[PBE] NbB, (001) film, about 8 Å thick, with V for the outermost Nb (remark: doubtful): D(E) averaged from about 0.2 eV below to about 0.2 eV above E_F = 0.354 states/eV per atom
[PBE] matlockite PbFCl (100), 8.1 Å thin film: E_vac − E_VBM = 6.89 eV
[rev-vdW-DF2] monoclinic WSSe (space group Cm), two-dimensional crystal, 2-layer-thick film (remark: doubtful): electron affinity (EA) = 3.94 eV
[r2SCAN] trigonal Ga₂AsSb (space group P3m1), neutral interstitial As (Asᵢ), 36-atom supercell, referenced to the pure elements: E_form = 2.44 eV
[MACE-MPA-0 (machine-learned potential)] orthorhombic HfZrN₂ (space group Pmma): K_0 = 250 GPa
[PBE] anatase TiO2 (space group I41/amd): lattice parameter along the a axis = 3.803 Å, lattice constant c = 9.712 Å, ρ = 3.777 g/cm3, average nearest-neighbour interatomic distance = 1.948 Å, smallest interatomic separation = 1.948 Å [observed: a = 3.784, c = 9.515 Å (anatase), density 3.84 g/cm³ (anatase, theoretical density)]
[PBEsol+U] tetragonal MgZnO₂ (110) (space group P4/mmm), 4.3 Å thin film: electron affinity (EA) = 3.38 eV
[PET-OMat-S (machine-learned potential)] hexagonal GeSi₃ (space group P6̄m2), B on the Si site (B(Si)) (next to 1 Ge and 3 Si), sublattice concentration 1/24: energy of substitution = 0.79 eV